First-principles data

intermetallic TaRh₂Ga [I4/mmm]; HISS; lowest optical phonon at the zone centre (negative if imaginary) 133.1 cm⁻¹
rock-salt barium monotelluride, +1.5% biaxial strain in the (001) plane; PBEsol; energy relative to the unstrained cell 4.271 meV/atom; mean in-plane stress, positive in tension 1.156 GPa
pyrite-type silicon(IV) oxide, at 6 GPa; AM05; volume 7 Å³ per atom [expt.: SiO2 (P3221) at ambient pressure: volume = 12.58 Å³/atom (298 K, diffraction)]
ordered Ga₀.₄In₀.₆N [R3m]; r2SCAN+D3(BJ)-ATM; calculated smallest direct gap 0.337 eV
Ge₂LuRu₄Si₂Y [Amm2]; r2SCAN; volume 17 Å³ per atom
Se₄Sn₂TaTe₂ [C2/m]; HISS; volume 30 Å³ per atom
As₂GaIn₃Sb₂ [C2/m]; HSE06; volume 24 Å³ per atom
Si4C3Ge [Pmm2], +2% biaxial strain in the (001) plane; LDA; volume 12 Å³ per atom
Cl₅CrLi₂O [Cm]; HSE06; lattice constant a 6.661 Å; lattice constant b 10.97 Å; lattice constant c 6.278 Å; density 2.095 g/cm³; mean distance to the nearest neighbour 2.104 Å; β of the conventional cell 116.5 °
potassium bismuth selenide (KBiSe₂) [R3m], at 1.5 GPa; r2SCAN+D3(BJ)-ATM; mean electronic relative permittivity 8.156; long-wavelength refractive index (mean over directions) 2.856
CdZn3Se3Te [Cm], -3% uniaxial strain along [001]; MN12-SX; calculated band gap 1.3 eV
intermetallic SrMg₂Bi₂ [I4/mmm], -2% biaxial strain in the (001) plane; MN12-SX; calculated smallest direct gap 1.125 eV
skippenite (Bi₂Se₂Te) [R3̄m], +1.5% biaxial strain in the (0001) plane, other dimensions held; r2SCAN+D3(BJ); calculated band gap 1.0 eV [expt.: unstrained Bi2Se2Te (alloy, R-3m): band gap = 0.25 eV (ARPES at 10-80 K)]
MgVN2 [R-3m]; MACE-MPA-0 (machine-learned potential); lowest optical phonon at the zone centre (negative if imaginary) -54.33 cm⁻¹
intermetallic RuRh₂Pt [I4̄m2]; WC; density of states within about 0.2 eV of the Fermi level 1.211 states/eV per atom; mean Fermi velocity 4.399 10⁵ m/s
Ca2PSb2 [Immm]; HSE06; lowest optical phonon at the zone centre (negative if imaginary) 49.10 cm⁻¹
rubidium sodium hydride (Rb₅NaH₆) [P6̄2m]; r2SCAN; hole mass (harmonic mean over directions) 2.432 m_e; highest zone-centre vibration of the computed cell 826.7 cm⁻¹; energy of mixing from NaH and RbH in the P63/mmc structure 29.79 meV/atom
ellisite (AsS₃Tl₃), on the lattice of Tl3SbS3; r2SCAN; mean distance to the nearest neighbour 2.590 Å; mean distance from the As site to its 3 nearest neighbours 2.265 Å
Pt5Pb [Cmmm]; PBEsol; lowest optical phonon at the zone centre (negative if imaginary) 60.90 cm⁻¹
manganese palladium germanide (Mn₄Pd₄Ge) [I4/mmm]; PBEsol+SOC (remark: not the ground state); net magnetic moment 1.8 μB per atom
In2SnS [I-42d], +0.75% uniaxial strain along [110]; PET-OMat-S (machine-learned potential); lowest optical phonon at the zone centre (negative if imaginary) 32.72 cm⁻¹
intermetallic HfZr₂ [P6/mmm], -0.5% biaxial strain in the (0001) plane; r2SCAN; volume 22 Å³ per atom
indium gallium aluminum antimonide (InGa₂AlSb₄) [C2/m]; PBEsol; density of states within about 0.2 eV of the Fermi level 0.511 states/eV per atom; shear modulus (Hill average) 16.91 GPa; Young's modulus (Hill average) 46.39 GPa; Poisson's ratio (Hill average) 0.371; longitudinal speed of sound in a polycrystal 3.553 km/s; transverse speed of sound in a polycrystal 1.606 km/s
1T-vanadium(IV) selenide, -2% uniaxial strain along [0001]; MGGAC; density of states within about 0.2 eV of the Fermi level 0.522 states/eV per atom; mean Fermi velocity 2.042 10⁵ m/s; spin polarisation near the Fermi level 84.32 %; largest spin moment on one atom 1.374 μB
intermetallic Mn₃Pb [Cmcm]; PBEsol; bulk modulus 127 GPa
ordered NbS₁.₂₅Se₀.₇₅ [P3m1]; r2SCAN+D3(BJ); volume 21 Å³ per atom
CoCuW2P4 [P-3m1]; PBEsol; elastic constant C33 323.7 GPa; elastic constant C44 122.9 GPa; Poisson's ratio (Hill average) 0.284; longitudinal speed of sound in a polycrystal 5.974 km/s; transverse speed of sound in a polycrystal 3.282 km/s; elastic Debye temperature 457.9 K
zirconium tantalum carbide (ZrTa₂C) [Cmmm]; LDA; lowest optical phonon at the zone centre (negative if imaginary) 110.9 cm⁻¹
bismuth thioiodide [P2₁/m], on the lattice of BiSBr; rVV10; calculated smallest direct gap 1.542 eV [expt.: unstrained BiSI (Pnma): smallest direct gap = 1.63 eV (room-temperature photoluminescence peak)]
cobalt manganese nickel boride (Co₂MnNiB₂) [Fmm2]; HSE06 (remark: without LO-TO splitting); highest zone-center phonon frequency 556 cm⁻¹
titanium vanadium oxide (TiV₃O₆) [R3]; HISS; largest spin moment on one atom 2.300 μB
Br₂FY [P6₃/mmc]; HSE06+D3; lattice constant a 3.959 Å; lattice constant c 14.36 Å; density 4.564 g/cm³; mean distance to the nearest neighbour 2.635 Å